We ran OFR2 on the Pd-Cu compound Pd₃Cu [I4/mmm, tetragonal] and found that its formation energy is -0.06 eV per atom.

When the nickel tin telluride NiSn₁₅Te₁₆ [R3m, rhombohedral] is calculated with r²SCAN+rVV10, the formation energy is -0.24 eV per atom.

We ran r²SCAN on the Cr-Fe compound CrFe₃ [Pm3̄m, cubic] and found that its formation energy is 0.16 eV per atom.

We ran r²SCAN+rVV10 on the lithium iron iodide Li₂FeI₄ [Pnma, orthorhombic] and found that its formation energy is -0.89 eV per atom.

When orthorhombic KNbO₃ is calculated with r²SCAN, the formation energy is -2.78 eV per atom. In the lab, KNbO3 (Amm2) shows a formation enthalpy of -1336 kJ/mol (orthorhombic perovskite, powder, 298 K, oxide melt solution calorimetry with thermochemical cycle).

We ran HSE on Ca2GaSbN4 [P21] (no spin) and found that its formation energy is -0.48 eV per atom.

When the yttrium indium silicide Y₂₀InSi₁₁ [Amm2, orthorhombic] is calculated with r²SCAN, the formation energy is -0.76 eV per atom.

When the barium strontium chromium oxide Ba₂₄Sr₁₁CrO₃₆ [Pm, monoclinic] is calculated with r²SCAN0, the formation energy is -2.76 eV per atom.

When the calcium indium fluoride CaInF₅ [C2/c, monoclinic] is calculated with r²SCAN, the formation energy is -3.40 eV per atom.

We ran r²SCAN on the Hf-Mn-Ni compound HfMnNi₆ [Fm3̄m, cubic] and found that its formation energy is -0.28 eV per atom.

We ran GGA-PBEsol on the thorium ruthenium silicide ThRu₃Si₂ [P6/mmm, hexagonal] and found that its formation energy is -0.75 eV per atom.

We ran r²SCAN on the zirconium niobium carbide Zr₇NbC₈ [Fm3̄m, cubic] and found that its formation energy is -0.97 eV per atom.